Calculated properties

* ZnNiF6 (R-3): HSE06's gap, shifted by Allen-Heine-Cardona theory (r²SCAN) and a learned potential's expansion (of a structure that only it relaxed) renormalised energy gap at 300 K based on r2SCAN phonons 3.10 eV
* HO–Si(NH)(O)–CH2–Si–H dimer under +0.5% strain: DFT-PBE sum of the strain and steric energies 1.14 eV per dimer, ionisation potential 4.32 eV
* MgPtSi(101) surface (Pnma): RPBE DFT-RPBE adsorption energy E_ads of H -0.03 eV, RPBE Ead(CH3) 0.56 eV, RPBE-calculated ΔE_ads(H) − ΔE_ads(CH3) -0.59 eV
* YF3 (P-3c1): DFT-r2SCAN V/N 11.5 Å³/atom; vs observed: YF3 (Pnma): volume = 11.96 Å³/atom (diffraction)
* AgAlSe2 (P3m1): r²SCAN+rVV10 V/N 21.1 Å³/atom; vs observed: AgAlSe2 (I-42d): volume = 23.83 Å³/atom (diffraction)
* PbMg2I6(01-13) surface (P-3m1): r²SCAN+rVV10 surface energy per unit area 0.21 J/m2
* CsCl-type FeRh: DFT-r2SCAN magnetic moment per atom 2.21 Bohr magnetons per atom; vs observed: saturation moment per atom = 1.85 μB (CsCl-type, polycrystal, 52.0 at.% Rh; high-temperature ferromagnetic phase, extrapolated to 0 K, magnetization)
* Ca3O2(OH)2 (R-3m): r²SCAN+rVV10 magnetic moment per atom 0.00 Bohr magnetons per atom
* CsAlO2 (Fd-3m): DD-r²SCANH with spin-orbit coupling theoretical band gap Eg 8.04 eV
* BaPtHg (P4/nmm): a learned potential, on a structure that the potential relaxed and DFT didn't MLIP-relaxed volume (no DFT relaxation) 26.55 Å³/atom, MLFF formation energy E_form of the MLFF-optimised structure without DFT re-optimisation -0.553 eV per atom, ML-potential decomposition energy (negative if stable, structure relaxed by the potential and not by DFT) 138 meV atom⁻¹
* ZrSiO4 (I41/amd): DFT-r2SCAN V/N 10.9 Å³/atom; vs observed: volume = 10.94 Å³/atom (diffraction)
* BaAsS3 (C2/m): DFT-HSE06 theoretical lowest direct bandgap 2.19 eV
* Ag3Cd2(0001) surface (P-3m1): DFT-r2SCAN workfunction 4.23 eV
* CN|Ge3|CN at +1% strain with 20×10¹² electrons per cm²: VASP (PBE, rigid bands) Stark shift ΔEg -17 meV
* AcNiGaGe2 (I4mm): DFT-r2SCAN V/N 19.7 Å³/atom
* dilute solid solution of magnesium in aluminum held at 220 °C and +0.6 GPa: PBEsol barriers and modes in the five-frequency model (remark: positive pressure is hydrostatic tension) log10 solute diff. coeff. (cm2/s) -14.52
* TlPb2BrCl6 (P21/m): r²SCAN+rVV10 V/N 28.2 Å³/atom
* LaRuGe3(110) surface (I4mm): DFT-r2SCAN surface energy per unit area 1.34 J/m2
* AlGeSe (P-3m1), (0001) surface: r²SCAN+D4 VBM depth below vacuum 4.44 eV
* CaTe (P63/mmc): DFT-r2SCAN magnetic moment per atom 0.00 Bohr magnetons per atom
* Ca2GaON (P4/nmm): DFT-r2SCAN mass density 3.99 g/cm³, decomposition energy (negative if stable) 12 meV atom⁻¹, E_coh per atom 4.72 eV per atom, density of states at the Fermi level 0.08 per eV per atom
* NaOH (Cmc21): r²SCAN+rVV10 V/N 9.6 Å³/atom; vs observed: NaOH (P21/m): volume = 10.98 Å³/atom (diffraction)
* RbK3Se4 (C2): r²SCAN+rVV10 mass density 3.17 g/cm³, decomposition energy (negative if stable) 30 meV atom⁻¹, E_coh per atom 2.88 eV per atom
* BaCaSb(001) surface (I4/mmm): DFT-PBE surface energy per unit area 0.26 J/m2